Within TPSSh, NbPtGa (space group F-43m) is found to have a calculated band gap Eg of 0.98 eV. Within PBEsol+D3, AlB2N3 (space group P3m1) (at 10 GPa) is found to have a calculated band gap Eg of 2.77 eV. Within AM05, chalcopyrite CuBS2 (+4.5% uniaxial strain along [001]) is found to have a calculated band gap Eg of 1.85 eV. In the lab, CuBS2 (I-42d) shows an optical gap of 3.61 eV (at an unstated temperature, by diffuse reflectance, on a powder). Within HSE06 hybrid DFT, In2GaAl2As5 (space group I-4m2) (on the lattice of In2GaAl2P5) is found to have a calculated band gap Eg of 1.81 eV. Fr2PdH6 (space group Fm-3m) (at 1 GPa) was studied in HSE06 hybrid DFT, where its calculated band gap Eg equals 4.32 eV. Al2PAs (space group P3m1) (at 2 GPa) was studied in DD-PBE0, where its calculated band gap Eg equals 2.30 eV. YCo3B2 (space group P6/mmm) was studied in HSE12s, where its calculated band gap Eg equals 0.00 eV. When YCo3B2 (P6/mmm) is measured, the band gap is 0 eV (a metal, no gap). Within HSE06 hybrid DFT, AlPdNiIn (space group F-43m) is found to have a calculated band gap Eg of 0.00 eV. Within TPSS, MgZrIrCo (space group F-43m) (+3% biaxial strain in the (110) plane) is found to have a calculated band gap Eg of 0.00 eV. Within HSE06 hybrid DFT, SnPtTe4 (space group P2/m) is found to have a calculated band gap Eg of 0.00 eV. Mo3C2 (space group R-3c) was studied in HSE06 hybrid DFT, where its calculated band gap Eg equals 0.00 eV. In the lab, Mo3C2 (phase not stated) shows a band gap of 0 eV (metallic, no gap). Cd2AuAg (space group Fm-3m) was studied in HSE06 hybrid DFT, where its calculated band gap Eg equals 0.00 eV. Within DD-RSH-CAM, Sr4BrCl3I4 (space group P1) is found to have a calculated band gap Eg of 6.66 eV. Within M11, Ca2ScTaO6 (space group R-3) is found to have a calculated band gap Eg of 10.98 eV. Within HSE12s, FrRbSe2S2 (space group C2/m) is found to have a calculated band gap Eg of 0.00 eV. Within DD-RSH-CAM, hexagonal gallium phosphide (-2.25% biaxial strain in the (11-20) plane) is found to have a calculated band gap Eg of 1.72 eV. Experiment gives GaP (P63mc) a band gap of 2.19 eV (nanostructure, film, 10 K, photoluminescence excitation). Within HSE06 hybrid DFT, Ba2CaPb3S6 (space group C2/m) is found to have a calculated band gap Eg of 2.44 eV. molybdenum mononitride (space group P63/mmc) (+1.2% biaxial strain in the (10-10) plane) was studied in r2SCAN meta-GGA, where its calculated band gap Eg equals 0.00 eV. Measurements on unstrained MoN (hexagonal, ordered, P63mc) find a band gap of 0 eV (a metal, no gap). Within DFT-LDA, Pt5Zn3 (space group R-3m) is found to have a calculated band gap Eg of 0.00 eV. Within r2SCAN meta-GGA, potassium aurate (space group Cmcm) is found to have a calculated band gap Eg of 1.88 eV. Within HSE06 hybrid DFT, Zn2STe (space group P3m1) is found to have a calculated band gap Eg of 1.31 eV. Experiment gives ZnS0.5Te0.5 (alloy) a band gap of 2.36 eV. AgMgRhH6 (space group F-43m) (on the lattice of NaMgRhH6) was studied in r2SCAN meta-GGA, where its calculated band gap Eg equals 2.39 eV. Within DFT-LDA, orthorhombic nickel germanide (+2% uniaxial strain along [001]) is found to have a calculated band gap Eg of 0.00 eV. Within r2SCAN meta-GGA, zirconium disilicide (space group Cmcm) (-2% biaxial strain in the (001) plane) is found to have a calculated band gap Eg of 0.00 eV. Experiment gives unstrained ZrSi2 (Cmcm) a band gap of 0 eV (metallic, no gap). Cd2Zn2STe3 (space group Pm) (on the lattice of Hg2Zn2STe3) was studied in M06-SX, where its calculated band gap Eg equals 0.90 eV. Within HSE06 hybrid DFT, NaLaSeS (space group C2/m) is found to have a calculated band gap Eg of 3.04 eV. Within HSE06 hybrid DFT, Ba5SSe4 (space group Immm) (+1.6% uniaxial strain along [010]) is found to have a calculated band gap Eg of 2.87 eV. AgCuAl2O4 (space group P-6m2) (-3.6% biaxial strain in the (0001) plane) was studied in HSE06 hybrid DFT, where its calculated band gap Eg equals 2.40 eV. Within MGGAC, Rb2ThSnS4 (space group P2/m) is found to have a calculated band gap Eg of 1.76 eV. Within HISS, TiPtS3Te (space group P3m1) is found to have a calculated band gap Eg of 0.00 eV. In2GaNAs2 (space group P3m1) was studied in HSE06 hybrid DFT, where its calculated band gap Eg equals 0.00 eV. ZrAuZn4 (space group P6/mmm) (+0.8% biaxial strain in the (11-20) plane) was studied in HSE12s+SOC, where its calculated band gap Eg equals 0.00 eV.